{"compound": "Rb2MnTe2", "space_group": "Ibam", "method": "rVV10", "largest on-site spin moment [μ_B]": 4.164}
{"compound": "SiO2 (silicon dioxide)", "space_group": "I4_1/amd, No. 141", "lab value": "SiO2 (P42/mnm): highest zone-centre phonon = 966.2 cm⁻¹ (Raman)", "method": "DFT-PBEsol", "remark": "without LO-TO splitting", "highest phonon wavenumber at q = 0 (without LO–TO splitting) [cm⁻¹]": 922}
{"compound": "CdZnS2", "space_group": "P3m1", "method": "DFT-PBE", "formation energy [eV atom⁻¹]": -0.71}
{"compound": "CoNiAl2", "space_group": "P4/mmm, No. 123", "system": "+3% (001) biaxial strain, out-of-plane dimension fixed", "method": "DFT (LDA)", "net magnetic moment μ [μB/atom]": 0.06}